DFT-HSE06 predicts that BaCu2SiTe4 (Cc) has a computed bandgap of 1.10 eV. DFT-r2SCAN gives rhombohedral MgHf2TiN4 (R-3m, No. 166) a computed bandgap of 0.00 eV. DFT-HSE06 gives hexagonal PbLa4Si3O13 (P63, No. 173) a computed bandgap of 5.87 eV. DFT-HSE06 gives Al2GeO5 (C2/c) a computed bandgap of 6.26 eV. DD-r²SCANH with spin-orbit coupling predicts that MgZn4O5 (Cmc21) has a computed bandgap of 4.09 eV. In experiments on Mg0.2Zn0.8O (wurtzite, P63mc), the band gap is 3.58 eV (film, 300 K, UV-Vis transmittance and reflectance). r²SCAN+rVV10 gives hexagonal In3W2Se7 (P-6, No. 174) a computed bandgap of 1.28 eV. DFT-HSE06 predicts that triclinic CoOs2As6 (P-1, No. 2) has a computed bandgap of 1.08 eV. DFT-r2SCAN predicts that monoclinic Ti8C2N (C2/m, No. 12) has a computed bandgap of 0.00 eV. DFT-r2SCAN gives LiPd2Be13B2 (Amm2) a computed bandgap of 0.00 eV. DFT-HSE06 predicts that tetragonal Bi2HfO4S (P4/mmm, No. 123) has a computed bandgap of 1.61 eV. DFT-HSE06 predicts that monoclinic Li3ScTiV3Co5Ge5 (Cm, No. 8) has a computed bandgap of 1.35 eV. DFT-HSE06 gives Cd2Sn3O8 (C2/m) a computed bandgap of 2.91 eV. DFT-HSE06 gives monoclinic Hf4TiSn3O16 (P2, No. 3) a computed bandgap of 4.97 eV. r²SCAN+U predicts that rhombohedral Cs3Mg3TaW3O16 (R3c, No. 161) has a computed bandgap of 4.66 eV. DFT-PBEsol gives La4MgPd (F-43m) a computed bandgap of 0.00 eV. DFT-HSE06 predicts that ZnBe2O3 (I-4m2) has a computed bandgap of 5.06 eV. DFT-HSE06 gives monoclinic Mg2AuAlO4 (P2/m, No. 10) a computed bandgap of 2.17 eV. DFT-HSE06 predicts that orthorhombic Fe2CoAs2P4 (Pbca, No. 61) has a computed bandgap of 1.49 eV. DFT-r2SCAN gives monoclinic NiHf2S4 (C2/m, No. 12) a computed bandgap of 0.00 eV. DFT-HSE06 predicts that orthorhombic ordered LuI2.5Cl0.5 (F222, No. 22) has a computed bandgap of 3.93 eV. DFT-r2SCAN gives D88 Zr5Si3 a computed bandgap of 0.00 eV. Experimentally, it has a band gap of 0 eV (a metal, no gap). DFT-HSE06 gives orthorhombic Cs2AgNbSe4 (Fddd, No. 70) a computed bandgap of 2.67 eV. DFT-r2SCAN predicts that Ba2Sn3Ge3 (P-6m2) has a computed bandgap of 0.00 eV. DFT-HSE06 predicts that triclinic CaAl2SiS6 (P1, No. 1) has a computed bandgap of 4.14 eV. r²SCAN+rVV10 gives V2O5 (P4/nmm) a computed bandgap of 1.17 eV. Experimentally, V2O5 (Pmmn) has an optical gap of 2.31 eV (powder, diffuse reflectance). DFT-r2SCAN predicts that rhombohedral Zr4Ti4Re (R3, No. 146) has a computed bandgap of 0.00 eV. DFT-HSE06 gives trigonal AlSi3C3N (P3m1, No. 156) a computed bandgap of 3.58 eV. HSE06+D3 predicts that monoclinic BS (C2/m, No. 12) has a computed bandgap of 3.22 eV. Experiment gives BS (rhombohedral (r-BS), R-3m) an optical gap of 3.1 eV (powder, absorption onset at 400 nm, p-type, UV-vis absorption). DFT-HSE06 predicts that Na3Sc2V3O12 garnet has a computed bandgap of 4.80 eV. DFT-HSE06 predicts that triclinic Sr2Te7O16 (P1, No. 1) has a computed bandgap of 4.14 eV. DFT-HSE06 predicts that tetragonal AuAlTe2 (I-42d, No. 122) has a computed bandgap of 1.14 eV. DFT-r2SCAN gives hexagonal MoSi2N4 (P63/mmc, No. 194) a computed bandgap of 1.78 eV. In experiments on MoSi2N4 (P-6m2), the band gap is 1.94 eV (film, 2D layer grown by CVD).